Benchmark for B2 LiTl

Lattice constant a. In the lab it is 3.431 Å (β-brass type, 300 K) and 3.41 Å (β-brass type, measured at 300 K, corrected to 10 K for thermal expansion). Calculations give 3.418 Å with DFT-PBEsol and 3.453 Å with DFT (r2SCAN).

Formation energy. Experiment gives -53.6 kJ/mol, or -0.278 eV/atom (formation enthalpy, β-brass type, 298 K) and -53.55 kJ/mol, or -0.2775 eV/atom (formation enthalpy, 293 K, quoted from Kubaschewski). Calculations give -0.258 eV/atom with DFT-PBEsol, -0.22 eV/atom with the RPA on formation and cohesion (on PBEsol's orbitals), -0.251 eV/atom with DFT (r2SCAN), -0.307 eV/atom with DFT (LDA), -0.23 eV/atom with DFT-PBE and -0.265 eV/atom with PET-OMAD-S (machine-learned potential).

Volume. In the lab it is 20.07 Å³/atom (diffraction), 20.27 Å³/atom (diffraction) and 20.32 Å³/atom (diffraction). Calculations give 20.2 Å³/atom with r2SCAN+SOC, 21.05 Å³/atom with MACE-MPA-0 (machine-learned potential), 19.93 Å³/atom with PET-OMAD-S (machine-learned potential), 20.46 Å³/atom with DFT (r2SCAN), 18.88 Å³/atom with DFT (LDA), 19.97 Å³/atom with DFT-PBEsol and 21.29 Å³/atom with DFT-PBE.